Simulation summary

Crystal, Symmetry, System, Functional, Result, observed
Sr3Tc2O5(OH)4, C2, -, r2SCAN+rVV10, largest atomic moment 1.47 μB; magnetisation 0.00 T; lead of parallel spins over the best other order -401 meV per magnetic atom, -
URuB₄, Pbam, -, r²SCAN, density 10.37 g/cm³; energy above competing phases -48 meV/atom; cohesive energy 6.66 eV/atom; states at Fermi level 0.59 per eV per atom, -
MgNiFe2O6, R-3, -, r2SCAN+rVV10, net moment 0.0 μB per atom, -
Be3P2, I-42d, no spin, r²SCAN, density 2.25 g/cm³; cohesive energy 3.97 eV/atom, "Be3P2 (cubic, anti-Mn2O3 type, Ia-3): density = 2.25 g/cm³ (298 K)"
USeS, Pnma, -, PBE, energy of formation -1.3 eV per atom, -
YSc2Ni, Pnma, -, PBE, energy of formation -0.3 eV per atom, -
TiFeAs, Pnma, -, PBE, energy of formation -0.7 eV per atom, -
BiCdO2Cl, P21/m, -, PBE, volume 21 Å³ per atom, "volume = 18.65 Å³/atom (293 K, diffraction)"
AcPaO₄, C2/c, ISPIN = 1, r²SCAN, bulk modulus 80 GPa, -
dimanganese boride, P4/mmm, -, r²SCAN, energy of formation 0.0 eV per atom, "Mn2B (tetragonal, I4/mcm): formation enthalpy = -91.6 kJ/mol (298 K)"
CaC2, Pa-3, -, PBE, net moment 0.0 μB per atom, -
rutile iron difluoride, -, -, PBE, largest atomic moment 3.31 μB; magnetisation 0.00 T; lead of parallel spins over the best other order -49 meV per magnetic atom, "ordered moment = 4.05 μB (rutile, powder, for Fe, neutron diffraction); FeF2 (amorphous): saturation moment per atom = 1.3 μB (film, approximate; saturated at high field, below 21 K, magnetization)"
sodium hydrogen fluoride, R3̄m, -, r2SCAN+rVV10, net moment 0.0 μB per atom, -
YAu₄In, F4̄3m, -, PBE, volume 21 Å³ per atom, -
Ba₆PtTe₈, Fm3̄m, -, r2SCAN+rVV10, net moment 0.0 μB per atom, -
Cs₂La(N₃)Te₂, P3̄m1, -, r²SCAN, net moment 0.0 μB per atom, -